Crystal & Symmetry & System & Functional & Remark & Result & lab value \\
\hline
Au2ZnSiSe4 & I-4, tetragonal & - & optB88-vdW & - & calculated band gap 0.00 eV & - \\
ErFeGe2O7 & C2/m & - & PBE+U & - & volume 12.8 Å³/atom & - \\
NiAs-type AlP & P6_3/mmc, hexagonal & +1% biaxial strain parallel to (0001) & GFN1-xTB (tight binding) & without LO-TO splitting & highest zone-center phonon frequency 275 cm-1 & - \\
CSi3 & P3m1, trigonal & +0.5% biaxial strain parallel to (0001) & r²SCAN & - & strain normal to the (0001) plane -0.207 % & - \\
CaMg2Pb & P4/mmm & - & r²SCAN & - & volume 27.8 Å³/atom & - \\
ScMnCo & Amm2, orthorhombic & - & optB88-vdW & doubtful & density of states within about 0.4 eV of the Fermi level 1.121 states/eV per atom; spin polarisation near the Fermi level -0.24 %; largest spin moment on one atom 2.123 μB & - \\
InGa2AlO6 & R3, rhombohedral & - & SevenNet-0 (machine-learned potential) & - & volume 10.4 Å³/atom & - \\
MnCo2NiAl4 & Cmmm, orthorhombic & Cmmm atomic arrangement with 43% mixed pairs & SevenNet-l3i5 (machine-learned potential) & - & volume 12.1 Å³/atom & - \\
Li2TlAl & Fm-3m & - & PBEsol & - & volume 17.4 Å³/atom & - \\
CdBeSeTe & P3m1, trigonal & - & PBEsol & - & calculated band gap 1.19 eV & - \\
FeO & I-4m2, tetragonal & - & PBE & - & net magnetic moment 0.00 μB/atom & - \\
BaMn2SnO6 & P4/mmm, tetragonal & - & PET-OMat-S (machine-learned potential) & without LO-TO splitting & highest zone-center phonon frequency 618 cm-1 & - \\
ordered Ge0.5Si0.5O2 & C2, monoclinic & under 3 GPa pressure & PBE & - & volume 14.5 Å³/atom & - \\
ordered In0.5Ga0.5N & R3m, rhombohedral & - & PBE & - & volume 14.1 Å³/atom & - \\
β-InSe & P63/mmc & -0.8% biaxial strain in the (0001) plane & PBE+D3(BJ) & without LO-TO splitting & highest zone-center phonon frequency 226 cm-1 & unstrained InSe (P63/mmc): highest zone-centre phonon = 227 cm⁻¹ (micro-Raman at room temperature) \\
Cs3K2Cl5 & P4/mmm & on the lattice of Cs3Rb2Cl5 & LDA & - & calculated smallest direct gap 4.332 eV & - \\
ZrTaInC & P-6m2, hexagonal & - & r²SCAN & - & density of states within about 0.2 eV of the Fermi level 0.346 states/eV per atom & - \\
ordered Ge0.25Si0.75O2 & C2, monoclinic & - & SevenNet-0 (machine-learned potential) & - & volume 15.4 Å³/atom & - \\
V3In2N & P4132 & - & PBEsol & - & formation energy -0.22 eV/atom & - \\
In3SbS2Se4 & Cm, monoclinic & - & PET-MAD-S 1.6+D3(BJ) (machine-learned potential) & - & bulk modulus 31 GPa & - \\
Hf2TaC3 & I4/mmm, tetragonal & - & PBE & without LO-TO splitting & highest zone-center phonon frequency 644 cm-1 & - \\
AgCrSeTe & R3m & +3% biaxial strain in the (0001) plane, other dimensions held & PBE & - & net magnetic moment 0.75 μB/atom & - \\
Mo2S3Se & P3m1 & +3.6% uniaxial strain along [11-20] & PBE+D3(BJ) & - & calculated smallest direct gap 1.160 eV & - \\
antiperovskite Sc3InN & - & - & PBE & - & density of states within about 0.2 eV of the Fermi level 0.492 states/eV per atom; Drude plasma energy (mean over directions) 2.870 eV; resistivity times mean free path, ρλ (mean over directions) 20.27 10⁻¹⁶ Ω m² & - \\